[PBE] rock-salt InN [Fm-3m], on the lattice of ZrN: longitudinal wave velocity of the polycrystalline aggregate = 6.562 km/s, speed of sound (shear waves, polycrystal) = 3.666 km/s, Debye temperature derived from elastic moduli = 528.7 K; vs measured: unstrained InN (wurtzite, P63mc): Debye temperature = 660 K (calorimetric, calorimetry)
[MACE-MPA-0 (machine-learned potential)] zirconium diselenide (ZrSe2) [P42/nmc, no. 137]: total energy with respect to the P21/c structure = 152.1 meV/atom
[PET-OMat-S (machine-learned potential)] Mn3SO6 [R3, no. 146]: C44 = 50.88 GPa, νH = 0.307, longitudinal wave velocity of the polycrystalline aggregate = 6.720 km/s, speed of sound (shear waves, polycrystal) = 3.546 km/s, Debye temperature derived from elastic moduli = 539.0 K
[PBE] RuNiAl2 [P4/mmm]: near-Fermi-level density of states (DOS, window half-width ≈ 0.2 eV) = 0.350 states/eV per atom, average band velocity magnitude at EF = 5.316 10⁵ m/s
[r2SCAN] AuCu2Sn3 [Cm, no. 8], biaxial ε∥ = -0.75%, (001) plane: near-Fermi-level density of states (DOS, window half-width ≈ 0.4 eV) = 0.341 states/eV per atom, ΔE vs. the undeformed cell = 0.909 meV/atom, average in-plane normal stress (+ tensile, − compressive) = -0.943 GPa
[GW (G0W0 from PBE)] B3 aluminum antimonide: computed minimum direct energy gap = 2.218 eV; vs measured: smallest direct gap = 2.22 eV (zincblende, 298 K, electroreflectance)
[r2SCAN+D3(BJ)] BaAlSi [P-6m2, no. 187]: cell volume per atom = 27.6 Å3/atom
[PBEsol] Li3Pt [Fm-3m, no. 225] (remark: doubtful): ⟨dNN⟩ = 2.599 Å, a-axis lattice constant = 6.001 Å, average distance from the Pt site to its 12 nearest neighbors = 2.733 Å
[PBE] β-Sn3N4 [P63/m] (remark: doubtful: it includes the strain energy of another functional's geometry): enthalpy of formation = 0.36 eV/atom
[r2SCAN] SbNbCl8 [C2/m, no. 12]: near-Fermi-level density of states (DOS, window half-width ≈ 0.2 eV) = 0.271 states/eV per atom
[PBE] TaC [F-43m]: near-Fermi-level density of states (DOS, window half-width ≈ 0.2 eV) = 0.354 states/eV per atom, average band velocity magnitude at EF = 7.014 10⁵ m/s
[PBEsol] ordered Ta0.5Nb0.5Co3 [P-6m2, no. 187], [0001] axis strained uniaxially by -1.2%: near-Fermi-level density of states (DOS, window half-width ≈ 0.2 eV) = 0.944 states/eV per atom, ΔE vs. the undeformed cell = 2.443 meV/atom, uniaxial stress σ (positive in tension) = -5.392 GPa
[PBE] CaFeO2 [P4/mmm]: a-axis lattice constant = 3.855 Å, length of lattice vector c = 3.221 Å, ρ = 4.438 g/cm3, ⟨dNN⟩ = 2.073 Å; vs measured: a = 3.891, c = 3.354 Å (diffraction)
[rev-vdW-DF2] germanium difluoride (GeF2) [Pnma, no. 62], [010] axis strained uniaxially by -1.5%: cell volume per atom = 15.9 Å3/atom; vs measured: unstrained GeF2 (P212121): volume = 16.73 Å³/atom (diffraction)
[rSCAN] scandium niobate (ScNbO4) [P-4m2, no. 115], 3 GPa: cell volume per atom = 10.4 Å3/atom
[PET-MAD-S 1.6 (machine-learned potential)] BaSrF4 [P4/nmm] (remark: without LO-TO splitting): highest Γ-point phonon frequency = 353 cm^-1